Simulation summary

As measured, BiTaO4 (phase not stated) has a density of 9.149 g/cm³ (from XRD lattice parameters). As measured, BiTaO4 (P-1) has a band gap of 3.06 eV (powder, UV-vis diffuse reflectance). Within DFT-HSE06, BiTaO₄ in I4₁/a, tetragonal is found to have a computed minimum direct band gap of 4.81 eV, a D_calc of 9.41 g/cm3 and a formation energy with respect to competing phases of 79 meV/atom.

Na₄SI₂ in P3̄m1, trigonal was studied in HSEsol, where its computed minimum direct band gap equals 3.72 eV, its D_calc equals 2.72 g/cm3 and its formation energy with respect to competing phases equals 105 meV/atom.

Within DFT-HSE06, Cu₂ZrTe₃ in C2/m, monoclinic is found to have a computed minimum direct band gap of 0.59 eV.

Within DFT-HSE06, Ti2RhIrBi2 in P-4m2 is found to have a computed minimum direct band gap of 1.47 eV.